{"compound": "Ti2AlRuO6", "space_group": "R3", "method": "DFT-PBE", "magnetic moment per atom [Bohr magnetons per atom]": 0.10}
{"compound": "PbHgSeTe", "space_group": "P3m1", "method": "DFT-r2SCAN", "remark": "without LO-TO splitting", "highest phonon wavenumber at q = 0 (without LO–TO splitting) [cm^-1]": 150}
{"compound": "Cu2S", "space_group": "P4_32_12", "system": "-1% uniaxial strain along [110]", "method": "PBE0", "theoretical minimum direct band gap [eV]": 2.583, "experimental value": "Cu2S (monoclinic low chalcocite, P21/c): smallest direct gap = 1.47 eV (nanostructure, film, UV-visible reflectance)"}
{"compound": "MgNi6P4", "space_group": "P-6m2", "method": "DFT-PBE", "largest local magnetic moment (spin contribution) [μB]": 0.000}
{"compound": "Pd4S", "space_group": "P-42_1c", "method": "PET-OMat-S (machine-learned potential)", "average volume per atom [Å^3/atom]": 15.2}
{"compound": "HgMnF4", "space_group": "P-43m", "system": "on the lattice of InMnF4", "method": "DFT-PBEsol", "largest local magnetic moment (spin contribution) [μB]": 4.224}
{"compound": "ZnSiO3", "space_group": "Imm2", "system": "-3% uniaxial strain along [010]", "method": "DFT-PBE", "electron band mass [m_e]": 0.32}
{"compound": "ordered ScIn0.5Ga0.5Se3", "space_group": "R3", "system": "-1% biaxial strain in the (0001) plane", "method": "DFT-PBEsol", "average volume per atom [Å^3/atom]": 23.3}